Computed values

B2 ScAg
functional: LAK
lattice constant a: 3.482 Å
expt.: a = 3.412 Å (experimental lattice constant quoted from earlier work)

Gd₂O₃ in Ia-3, no. 206
functional: r²SCAN
theoretical least direct gap: 3.96 eV
expt.: Gd2O3 (C2/m): optical gap = 5.1 eV (roughly, at an unstated temperature, by electron energy-loss spectroscopy, on a thinned polycrystal)

PbFeO(BO₃) in Pnma, no. 62
functional: MS2
volume: 11 Å³ per atom
expt.: volume = 12.43 Å³/atom (diffraction)

CdCl2 in R-3m
functional: revTPSS
remark: it relaxed far from the starting structure
volume: 32 Å³ per atom
expt.: volume = 24.94 Å³/atom (diffraction)

GdPt in Pnma, no. 62
functional: LAK
lattice constant a: 7.302 Å
lattice constant b: 4.569 Å
lattice constant c: 5.711 Å
expt.: a = 7.088, b = 4.499, c = 5.591 Å (polycrystal, diffraction, on the paper's own axes)

rutile FeF2 in P42/mnm
functional: r2SCAN-L
lattice constant a: 4.650 Å
lattice constant c: 3.362 Å
expt.: a = 4.69, c = 3.31 Å (rutile)

rock-salt CeN
functional: optB88-vdW
spin moment of Ce: 0.37 μB

KIn(TeO₃)₂ in Pnma, no. 62
functional: r2SCAN+rVV10, corrected for spin-orbit coupling
energy of formation: -1.5 eV per atom